First-principles data

Compound, Space group, System, measured, Functional, Remark, Result
WS2, P63/mmc, +3.6% biaxial strain in the (0001) plane, unstrained WS2 (P63/mmc): volume 17.68 Å³/atom (diffraction), LDA, -, cell volume per atom 18.1 Å³/atom
Ga1 In3 Sb4, No. 156, -, -, PBE, doubtful: it includes the strain energy of another functional's geometry, ΔH_f -0.11 eV atom⁻¹
NaCl-type GaN, -, -, GaN (P63mc): formation enthalpy -160 kJ/mol, LDA, -, ΔH_f -0.56 eV atom⁻¹
AgGaOSe, Pm, -, -, PBEsol+D3, -, N(E) within ~0.2 eV of E_F 0.182 states/eV per atom
Ge2 Ni1 Ru1, No. 31, -, -, MACE-MPA-0 (machine-learned potential), -, ΔH_f -0.30 eV atom⁻¹
Bi1 Cd3 P1, No. 25, -, -, PET-OMAD-S (machine-learned potential), -, ΔH_f 0.10 eV atom⁻¹
Mo3 N5 W2, No. 187, uniaxial strain ε = +2.4% along [0001], -, r2SCAN+rVV10, doubtful: it includes the strain energy of another functional's geometry, energy relative to the unstrained structure 15.20 meV atom⁻¹
B6 Lu1 Mg2, No. 65, -, -, PBEsol, -, cell volume per atom 10.0 Å³/atom
SrHI, P4/nmm, -, -, GW (G0W0@PBE), -, theoretical smallest valence-to-conduction band gap at the same k-point 4.745 eV
Au1 Ga1 Sc1, No. 186, under biaxial strain of -0.8% in the (0001) plane, -, PBE, -, cell volume per atom 18.5 Å³/atom
C1 Si7, No. 215, "under uniaxial strain of +3% in the [001] direction, other dimensions fixed", -, GFN1-xTB (tight binding), -, N(E) within ~0.2 eV of E_F 0.142 states/eV per atom; energy relative to the unstrained structure 8.034 meV atom⁻¹; longitudinal stress in uniaxial tension (+) or compression (−) 4.441 GPa
Al5 Ga2 In1 N8, No. 111, under biaxial strain of -1% in the (001) plane, -, PBE, -, theoretical E_g 2.40 eV